First-principles data

Within rSCAN, MgCdZnO3 (Cmc21) is found to have a theoretical minimum direct band gap of 1.454 eV.

SnZnO2 (P4mm) was studied in LDA, where its theoretical minimum direct band gap equals 1.768 eV.

CsPbCl3 (cesium lead chloride) (I4/mcm) was studied in PBE0, where its theoretical minimum direct band gap equals 3.590 eV.

Within HSE06@PBE, AlBN2 (P-6m2) is found to have a theoretical minimum direct band gap of 3.818 eV.

Within HSE06@PBE, anhydrite (calcium sulfate) (-1.5% biaxial strain in the (010) plane) is found to have a theoretical minimum direct band gap of 8.716 eV.

14H-silicon carbide was studied in HSE06@PBE, where its theoretical minimum direct band gap equals 3.987 eV. Measurements on SiC (cubic, F-43m) find a smallest direct gap of 6.0 eV (300 K).

ZnSc2O4 spinel was studied in LDA, where its theoretical minimum direct band gap equals 2.951 eV.

A two-dimensional (2D) nanosheet of CdBr2 (cadmium bromide) was studied in PBE0@PBE, where its theoretical minimum direct band gap equals 5.277 eV.

HfZrO4 (HZO) (P4/mmm) was studied in mBJ, where its theoretical minimum direct band gap equals 4.606 eV.

LiBiSn2O6 (R3) (at 4 GPa) was studied in HSE06@PBE, where its theoretical minimum direct band gap equals 4.030 eV.

Within LAK, a two-dimensional (2D) nanosheet of WTe2 (tungsten ditelluride) (+1.6% biaxial strain in its plane) is found to have a theoretical minimum direct band gap of 0.946 eV.

SnPt2S6 (P-31m) (+2% biaxial strain in the (0001) plane) was studied in HSE06@PBE, where its theoretical minimum direct band gap equals 1.310 eV.

tetragonal barium titanate (P4mm) (-1% uniaxial strain along [001]) was studied in vdW-DF-C09, where its theoretical minimum direct band gap equals 2.046 eV. Experiment gives unstrained BaTiO3 (P4mm) a smallest direct gap of 3.05 eV (298 K, optical absorption).

Cs2Zn3N2Se (P6/mmm) (at 1.5 GPa) was studied in LDA, where its theoretical minimum direct band gap equals 0.738 eV.

MgZnO2 (P3m1) (+1% biaxial strain in the (0001) plane) was studied in HSE06@PBE, where its theoretical minimum direct band gap equals 3.292 eV. Experimentally, MgZnO2 (alloy, P63mc) has a band gap of 4.5 eV (film).

Within HSE06@PBE, Ga2CS (P3m1) is found to have a theoretical minimum direct band gap of 1.890 eV.